Simulation summary

Ge7Ru2Sr3 (space group Cmmm, orthorhombic) / r2SCAN / real relative permittivity (n² − k²) at 633 nm: -4.3 / imaginary part of the dielectric constant at a wavelength of 633 nm: 14
Ta2AlC (space group R3m) / r2SCAN / incompressibility: 207 GPa [measured: Ta2AlC (P63/mmc): bulk modulus = 251 GPa (by compression in a diamond-anvil cell)]
BaO5Zr2 (space group C2/m, monoclinic) / r2SCAN / average Bader volume per Ba atom: 24.5 Å3 / average Bader volume per Zr atom: 10.4 Å3 / average Bader volume per O atom: 15.3 Å3
N3Pu2Tc (space group Immm, orthorhombic) / r2SCAN / density of states at the Fermi level with spin-orbit coupling: 0.65 per eV per atom
Ca2RhRu3Si4 (space group P-4m2, tetragonal) / r2SCAN / absorptive part of the interband relative permittivity at 3 eV: 10 / absorptive part of the interband relative permittivity at 5 eV: 6.3
Ti2NiGa (space group P4/mmm) / r2SCAN / DOS at E_F: 0.52 per eV per atom
Ta4Co3 (space group P6/mmm) / r2SCAN / G: 114 GPa / E: 291 GPa / Poisson's ratio: 0.28 / mass density: 14.6 g/cm^3 / incompressibility K: 216 GPa / elastic anisotropy (universal index): 0.37
Ir2Tm5 (space group C2/c, monoclinic) / r2SCAN / incompressibility: 79 GPa
Bi3Ga (space group Pm-3m, cubic) / r²SCAN+rVV10 / volume per atom: 29 Å^3/atom
CuPd4Sb (space group C2/m, monoclinic) / r2SCAN / average interband ε₂ between 800 and 2500 nm: 38
aluminum phosphate (space group Ima2, orthorhombic) / r2SCAN / electron m* (∥ c): 0.59 mₑ / electron effective mass m_e* along the b direction: 0.63 mₑ / electron effective mass along [100]: 0.66 mₑ
Fe2La2O7Sr (space group I4mm, tetragonal) / r²SCAN+U / magnetic moment per atom: 0.0 μB per atom
Au4Ba2MgSn3 (space group P-4m2, tetragonal) / r2SCAN / DOS at E_F: 0.39 per eV per atom
Sr2RhCu3Ge4 (space group P-4m2) / r2SCAN / average Bader volume per Sr atom: 17.8 Å3 / average Bader volume per Rh atom: 20.8 Å3 / average Bader volume per Cu atom: 15.9 Å3 / average Bader volume per Ge atom: 20.4 Å3
Cu2LaZr (space group P4/mmm, tetragonal) / r2SCAN / ω_p: 4.82 eV / v_F,rms: 4.62 ×10⁵ m/s / λ × ρ_0: 10.9 ×10⁻¹⁶ Ω m² / ω_p,min: 4.39 eV / highest plasma frequency ω_p in any direction: 5.02 eV / resistivity–mean free path product along the best axis: 9.81 ×10⁻¹⁶ Ω m²
Am3Mn2O14Sb3 (space group R-3m, rhombohedral) / r²SCAN+U / ΔH_f: -2.4 eV atom⁻¹
γ-magnesium silver antimonide / r²SCAN+rVV10 / minimum silver–antimony bond distance d_min: 2.81 Å / minimum magnesium–silver bond distance d_min: 2.81 Å
AgCoF5 (space group C2/m, monoclinic) / r²SCAN+U shifted to the HSE06 gap / direct-transition absorption onset at α = 1 × 10⁴ cm⁻¹: 2.91 eV / computed absorption onset relative to the band gap: 0.14 eV / direct-transition absorption onset at α = 10 × 10⁴ cm⁻¹: 3.45 eV / direct optical absorption coefficient α at λ = 589 nm: 0.00 per μm / maximum theoretical PV efficiency for a 0.5-micrometer-thick absorber (direct absorption only): 5.4 %
Ga2RuSc5 (space group Pbam, orthorhombic) / r2SCAN / ⟨q_Bader⟩(Sc): 1.37 e / ⟨q_Bader⟩(Ru): -2.87 e / ⟨q_Bader⟩(Ga): -1.98 e
C40H26Br2 (space group C2, monoclinic) / r²SCAN+rVV10 / G: 4.2 GPa / E: 11.0 GPa / Poisson's ratio: 0.33 / mass density: 1.55 g/cm^3 / incompressibility K: 10.4 GPa / elastic anisotropy (universal index): 1.3
Ba2LaTeO6 (space group C2/m) / r2SCAN / volume per atom: 17 Å^3/atom
Ni5Rh4Ru (space group C2/m, monoclinic) / r2SCAN / maximum ρλ over the transport axes: 10.9 ×10⁻¹⁶ Ω m² / transport spin polarization: -8 %
Hg2I6In2Pa (space group C2/m, monoclinic) / HSE06 / computed bandgap: 2.6 eV
C7H10Cl2F6N3O4P3 (space group P21, monoclinic) / r²SCAN+rVV10 / energy above the convex hull: 380 meV/atom / cohesion energy: 4.34 eV atom⁻¹ / mass density: 2.06 g/cm^3
AlGa3Pd4 (space group R3, rhombohedral) / r2SCAN / G: 60.4 GPa / E: 160 GPa / Poisson's ratio: 0.33 / mass density: 9.38 g/cm^3 / incompressibility K: 154 GPa / elastic anisotropy (universal index): 0.02
LaS4Ta (space group I41/amd, tetragonal) / HSE06 / computed E_g^dir: 2.56 eV / computed band-gap energy (incl. SOC): 2.49 eV / computed lowest direct bandgap including spin-orbit interaction: 2.57 eV
AuBaGeSn2 (space group I4mm, tetragonal) / r2SCAN / absorptive part of the interband relative permittivity at 0.5 eV: 34 / absorptive part of the interband relative permittivity at 0.75 eV: 26 / absorptive part of the interband relative permittivity at 1 eV: 28 / absorptive part of the interband relative permittivity at 1.25 eV: 27 / absorptive part of the interband relative permittivity at 1.5 eV: 29 / absorptive part of the interband relative permittivity at 2 eV: 25
Cu2Ge4Sc3 (space group C2/m, monoclinic) / r2SCAN / volume per atom: 17 Å^3/atom
NbS8TaW2 (space group Pmm2, orthorhombic) / r²SCAN+rVV10 / absorptive part of the interband relative permittivity at 0.5 eV: 21 / absorptive part of the interband relative permittivity at 0.75 eV: 13 / absorptive part of the interband relative permittivity at 1 eV: 2.8 / absorptive part of the interband relative permittivity at 1.25 eV: 0.97 / absorptive part of the interband relative permittivity at 1.5 eV: 0.66 / absorptive part of the interband relative permittivity at 2 eV: 0.53
Cr3Ga (space group Pm-3n) / r2SCAN / Ga quadrupolar coupling magnitude: 10.9 MHz / highest NQR transition frequency for Ga: 5.45 MHz
Ba2GeMg4Sn3 (space group P-4m2, tetragonal) / r2SCAN / average interband ε₂ between 800 and 2500 nm: 9.1
Cu3F4H2O2 (space group P21/c, monoclinic) / r2SCAN / hole effective mass at 6° from the a axis: 2.8 mₑ / hole effective mass at 6° from the normal to the ab plane: 7.4 mₑ / m_h* along b: 12 mₑ